Simulation summary

When tetragonal LaRu2In2C (#123) is calculated with DFT-HSE06, the computed band gap is 0.0 eV.
We ran B1WC on tetragonal Ag2ZnSiTe4 (#82) and found that its computed band gap is 1.6 eV.
We ran DFT-r2SCAN on monoclinic Y3LuCo4 (#8) and found that its computed band gap is 0.0 eV.
When Pb4Hg2Se4TeS (Cm) is calculated with DFT-r2SCAN, the computed band gap is 0.2 eV.
When trigonal TlCdBiCl6 (#149) is calculated with DD-r2SCANH, the computed band gap is 5.6 eV.
We ran DFT (LDA) on hexagonal Cd2MgS3 (#186) and found that its computed band gap is 1.4 eV.
When Ti6Fe4ZnIn (I4/mmm) is calculated with DFT-HSE06, the computed band gap is 0.0 eV.
When monoclinic YSc2In3Te6 (#12) is calculated with DFT-HSE06 (remark: doubtful: so small a gap may close between the k-points), the computed band gap is 0.1 eV.
We ran DFT-HSE06 on rhombohedral Si2S3 (#166) (on the lattice of Ge2S3) and found that its computed band gap is 0.0 eV.
We ran SCAN+rVV10 on pyrite-type PdN2 and found that its computed band gap is 0.0 eV.
We ran SOGGA on tetragonal MgCu2Ga (#123) and found that its computed band gap is 0.0 eV.
We ran DFT-HSE06 on tetragonal ScRh2NiB (#123) (-1.5% biaxial strain in the (110) plane) and found that its computed band gap is 0.0 eV.
We ran optPBE-vdW on orthorhombic ZrSe5 (#63) (-2.4% uniaxial strain along [001], other dimensions held) and found that its computed band gap is 0.0 eV.
When orthorhombic CaPtGe (#44) (at 3 GPa) is calculated with DFT-HSE06, the computed band gap is 0.0 eV.
We ran DFT-r2SCAN on rhombohedral La4Ti3O12 (#148) (+2.25% biaxial strain in the (0001) plane) and found that its computed band gap is 3.2 eV. Experiment gives unstrained La4Ti3O12 (R-3) a band gap of 3.9 eV (powder, diffuse reflectance).
When monoclinic HSbS2 (#12) is calculated with HSE06+D3(BJ), the computed band gap is 1.9 eV.
We ran optB86b-vdW on monoclinic AlTaO4 (#12) and found that its computed band gap is 4.2 eV.
When monoclinic CaMnS2O8 (#12) is calculated with PBEsol+DMFT, the computed band gap is 6.4 eV.
When Ga5As4Sb (Cm) is calculated with optB88-vdW, the computed band gap is 0.0 eV.
When trigonal Na3In2GaO6 (#162) (-1% uniaxial strain along [0001]) is calculated with evGW0@r2SCAN, the computed band gap is 4.3 eV.
When rhombohedral In2Al3N5 (#160) (at 5 GPa) is calculated with DSH+SOC, the computed band gap is 2.6 eV.
We ran DFT-HSE06 on trigonal InGa5PAs5 (#156) and found that its computed band gap is 0.9 eV.
When orthorhombic TaMoSi (#46) is calculated with DFT-PBEsol, the computed band gap is 0.0 eV.
We ran LDA+U on FeCuN (P4/nmm) and found that its computed band gap is 0.0 eV.